First-principles data

Calculations on BeSnSi₂P₄ [I-4, No. 82] (at a pressure of 4 GPa) with DFT-PBE yield a V/N of 18.6 Å3/atom. With PBE+D3(BJ), we obtain for W₂Mo₂S₇Se [P3m1, No. 156] (+2% isotropic strain within the (0001) plane) a strain-induced change in total energy of 11.65 meV per atom and a mean in-plane stress σ_∥ (positive = tensile) of 5.291 GPa. Calculations on a 2D sheet of chromium disulfide with DFT-r2SCAN yield a VBM depth below vacuum of 6.07 eV. Calculations on simple cubic elemental bismuth [Pm-3m, No. 221] with PW91 yield a V/N of 35.5 Å3/atom. Experimentally, Bi (R-3m) has a volume of 35.07 Å³/atom (78 K, diffraction).